Calculated properties

cubic Cr3Ir (Pm-3n, no. 223) / r2SCAN meta-GGA / lattice parameter a 4.605 Å / ρ_calc 11.84 g/cc / mean nearest-neighbor separation 2.371 Å / distance from chromium to the closest atom in its first coordination shell 2.303 Å / distance from chromium to the furthest atom in its first coordination sphere 2.820 Å; vs measured: a = 4.685 Å (experimental value quoted from ICSD 102780)
rhombohedral Hf2Zr5N7 (R-3m, no. 166) / SevenNet-0 (machine-learned potential) (remark: without LO-TO splitting) / ω_max(Γ) 498 cm^-1